compound, symmetry, system, functional, remark, result, expt.
MoReS4 (molybdenum rhenium sulfide), -, "nanosheet, strained +4% along both in-plane axes", optB88-vdW, -, density of states N(E) averaged over approximately EF ± 0.2 eV 0.428 states/eV per atom; strain energy per atom 23.11 meV/atom; average in-plane stress (tensile positive) 3.427 N/m, -
platinum ditelluride, -, "nanosheet, strained +2% along both in-plane axes", optB88-vdW, -, electron affinity χ 4.20 eV, -
CuAu-I GaAlAs2, -, -, GFN1-xTB (tight binding), -, minimum optical phonon frequency ω_min at the Γ point (imaginary modes negative) 57.05 1/cm, -
KO3Cl, R3m, -, GW (G₀W₀@PBE), -, computed energy gap 8.51 eV, KO3Cl (P21/m): band gap 8.0 eV (reflection and photoemission yield spectra)
Ba2PbSnO6 (barium lead tin oxide), "P4/mmm, No. 123", -, MACE-MPA-0 (machine-learned potential), -, elastic stiffness c44 59.78 GPa, -
AgSbS2, R3m, -, PBEsol, -, "elastic stiffness c13 57.14 GPa; elastic stiffness c33 148.7 GPa; elastic stiffness c44 8.60 GPa; νH 0.390; polycrystalline longitudinal sound velocity 4.014 km/s; speed of sound (shear waves, polycrystal) 1.703 km/s", -
LiAgGeS3, "P2_1, No. 4", -, r2SCAN, -, heat of formation -0.68 eV atom⁻¹, -
GeSn3O4, "P4mm, No. 99", -, vdW-DF-cx, doubtful: it includes the strain energy of another functional's geometry, heat of formation -1.39 eV atom⁻¹, -
chalcopyrite zinc germanium arsenide, "I-42d, No. 122", "(110)-plane biaxial strain: -1.5%, cell clamped out of plane", PBE+D3(BJ), -, strain energy per atom 5.182 meV/atom; mean biaxial stress (tension positive) -2.531 GPa, -
Hf2TiS6, C2/m, -, LDA, -, hole conductivity effective mass (directional harmonic mean) 0.623 m0, -
beta-silicon nitride, -, +2% isotropic strain within the (11-20) plane, GFN1-xTB (tight binding), -, computed Eg^dir 5.209 eV, "unstrained Si3N4 (cubic spinel, Fd-3m): band gap 4.8 eV (powder, soft X-ray absorption and emission spectroscopy)"
ScVSi2 (scandium vanadium silicide), "Pmma, No. 51", P = 5 GPa, PW91, -, density of states N(E) averaged over approximately EF ± 0.2 eV 0.878 states/eV per atom, -
orthorhombic cesium lead bromide, -, -2.4% isotropic strain within the (001) plane, PBEsol, -, strain energy per atom 4.204 meV/atom; mean biaxial stress (tension positive) -0.793 GPa, -
InGaAl2O6 (indium gallium aluminum oxide), "P-3m1, No. 164", -, MACE-MPA-0 (machine-learned potential), -, minimum optical phonon frequency ω_min at the Γ point (imaginary modes negative) 93.75 1/cm, -
cubic perovskite silver niobate, -, -, PBEsol, -, hole conductivity effective mass (directional harmonic mean) 1.562 m0, -
half-Heusler YNiBi, -, -1.5% isotropic strain within the (001) plane, r2SCAN+rVV10, -, cell volume per atom 21.6 Å³ per atom, -
TiV2NbSi8, Pmm2, -2% biaxial strain in the (001) plane, r2SCAN, -, largest Si–ligand distance in the first coordination shell 3.025 angstrom; strain perpendicular to the (001) plane 1.779 %, -
intermetallic Co6Mn, "P-3m1, No. 164", -, PET-OMat-S (machine-learned potential), -, "elastic stiffness c44 88.60 GPa; νH 0.085; polycrystalline longitudinal sound velocity 4.990 km/s; speed of sound (shear waves, polycrystal) 3.360 km/s; Debye temperature from elastic constants 496.3 K", -
GeSi2O6, C2, +1% biaxial strain in the (001) plane, rigid-ion Morse (force field), -, cell volume per atom 14.0 Å³ per atom, -
MgZn3Bi2S (magnesium zinc bismuth sulfide), "P4/mmm, No. 123", -, PBE, -, density of states N(E) averaged over approximately EF ± 0.2 eV 0.401 states/eV per atom, -
intermetallic LaCa, "P4/mmm, No. 123", -, PBE, without LO-TO splitting, highest phonon wavenumber at q = 0 (without LO–TO splitting) 146 1/cm, -
Fe3Li3Se4 (iron lithium selenide), "Cm, No. 8", -3% isotropic strain within the (001) plane, SevenNet-l3i5 (machine-learned potential), doubtful: it relaxed to a cell whose proportions differ from the given one's by over 8%, cell volume per atom 19.1 Å³ per atom, -
W2MoO9 (tungsten molybdenum oxide), "Cmmm, No. 65", "ε_[010] = +1.2%, uniaxial", HSE06@PBE, -, computed Eg^dir 2.577 eV, -
L1₁-ordered PtCu, -, "ε_[0001] = -2%, uniaxial", PBE, -, cell length a 2.755 angstrom; c 12.70 angstrom; mass per unit volume 15.44 g/cm³; avg. NN distance rNN 2.647 angstrom; shortest Cu–X distance (X in the first shell) 2.647 angstrom; largest Cu–ligand distance in the first coordination shell 2.755 angstrom, "unstrained PtCu (L1_1 (rhombohedral, ordered), R-3m): a = 2.7, c = 12.9 Å; unstrained PtCu (rhombohedral mineral, R-3m): density 15.63 g/cm³ (calculated from X-ray cell)"